compound & space group & case & theory & remark & result & experiment \\
\hline
Bi$_2$VHf$_6$ & No. 157 & $\mathrm{P_{Bi}}$, 1-in-6 replacement & MACE-MPA-0 (machine-learned potential) & - & substitutional energy -1.55 eV & - \\
BaCF & No. 12 & $\mathrm{Si_{C}}$, 1-in-8 replacement & DD-RSH-CAM & - & theoretical widest DOS gap near the Fermi level E$_F$ 5.328 eV; theoretical electronic gap between occupied and empty levels 5.328 eV & - \\
PtTiTe$_4$ & No. 164 & - & DFT (r2SCAN) & - & density of states N(E) averaged over approximately E$_F$ ± 0.4 eV 0.469 states/eV per atom & - \\
Ca4Al6O13 & I-43m & As substituting for Al, 8.33% As & r2SCAN0 & - & theoretical widest DOS gap near the Fermi level E$_F$ 5.457 eV; theoretical electronic gap between occupied and empty levels 5.457 eV & - \\
Nb$_7$C$_3$N$_4$ & No. 187 & $\mathrm{P_{N}}$ (site 2 of 2), dopant: P, 25% & hybrid DFT (HSE06) & - & density of states N(E) averaged over approximately E$_F$ ± 0.4 eV 0.379 states/eV per atom & - \\
SrIr2GaSn & P4/nmm & neutral Ir vacancy (4-fold site), 30-atom cell, from the pure elements & DFT (LDA) & doubtful: it includes the strain energy of another functional's geometry & defect formation enthalpy ΔH$_f$ 0.75 eV & - \\
Fe$_2$Zr$_3$Si$_3$ & No. 63 & $\mathrm{Ge_{Si}}$ (next to 2 Fe and 7 Zr), 1-in-18 replacement & r2SCAN+SOC & doubtful: it includes the strain energy of another functional's geometry & substitutional energy 0.16 eV & - \\
Mo$_2$LaSi$_2$C & No. 123 & - & OFR2 & - & E$_f$ -0.54 eV per atom & - \\
Sr2AlNbO6 & Fm-3m & Mo substituting for Al, 1 in 4 & vdW-DF-cx & - & total magnetization of the cell 2.994 μ_B; largest atomic spin magnetic moment 1.728 μ_B & - \\
SrPt3Ga2 & P6/mmm & neutral Sr vacancy, 36-atom cell, from the pure elements & r2SCAN+SOC & - & defect formation enthalpy ΔH$_f$ 3.30 eV & - \\
beta-GaSe & P63/mmc & Ru substituting for Ga, 1 in 16 & PBEsol+DMFT & - & highest long-lived on-site d-electron moment in the paramagnetic (PM) phase 0.383 μ_B; maximum equal-time d-shell moment 1.512 μ_B & - \\
La2YSnN & P2/m & Sc substituting for Y, 1 in 6 & mBEEF & doubtful: it includes the strain energy of another functional's geometry & substitutional energy 0.15 eV & - \\
Al$_4$CuPdSc$_2$ & No. 38 & - & DFT (PBEsol) & - & lowest Γ-point phonon frequency excluding acoustic modes (imaginary reported as negative) 126.7 cm-1 & - \\
D03 PrMg$_3$ & - & - & DFT (r2SCAN) & - & atomic volume 25.9 Å^3/atom & volume = 25.48 Å³/atom (diffraction) \\
Pt5Cu & C2/m & (110) surface, 10.7 Å film & optB88-vdW & - & theoretical E$_g$ 0.00 eV & - \\
α-SnS & - & $\mathrm{Ca_{Sn}}$, 1-in-16 replacement & hybrid DFT (HSE06) & - & unit cell dimension a 11.43 Å; lattice parameter b 3.984 Å; unit-cell parameter c 4.415 Å; average bond length at the dopant site (3 nearest neighbors) 2.793 Å; relative change in mean atomic volume -0.806 % & - \\
Zn$_3$Se$_2$Te & No. 156 & - & DFT (PBEsol) & - & theoretical widest DOS gap near the Fermi level E$_F$ 0.491 eV; theoretical electronic gap between occupied and empty levels 0.491 eV & - \\
VLiF$_6$ & No. 12 & $\mathrm{O_{F}}$ (site 2 of 2), dopant: O, 4.17% & DFT (PBEsol) & - & unit cell dimension a 9.222 Å; lattice parameter b 5.399 Å; unit-cell parameter c 5.346 Å; mean nearest-neighbor distance d$_{NN}$ of the dopant site 1.780 Å; relative change in mean atomic volume 0.628 % & - \\
Y2PtSi & P21/m & (001) surface, 7.3 Å film & hybrid DFT (HSE06) & doubtful: it includes the strain energy of another functional's geometry & γ$_{surf}$ 1.31 J/m2 & - \\
Te$_2$As$_2$S & No. 2 & freestanding sheet, layer count 2 & HSE06+D3(BJ) & - & theoretical E$_g$^dir 0.711 eV & - \\
TaRh & P4/nmm & - & DFT (PBEsol) & - & incompressibility 236 GPa & - \\
Hf$_2$ScCaN$_4$ & No. 74 & (110) surface, 11.4 Å thick film & DFT (r2SCAN) & - & work function Φ 1.88 eV & - \\
La2RhAgBi4 & P-4m2 & neutral La-on-Ag antisite, 32-atom cell, from the pure elements & DFT (PBEsol) & doubtful: the cell's symmetry or starting geometry may have kept it from a lower structure & defect formation enthalpy ΔH$_f$ -0.17 eV & - \\
Zn$_4$Be$_2$SeTe$_5$ & No. 8 & neutral $\mathrm{v_{Zn}}$ (site 3 of 4), 36-atom supercell & DFT (r2SCAN) & - & average outward breathing displacement of the defect's nearest neighbours -0.165 Å; maximum change in position of a host atom 0.268 Å & - \\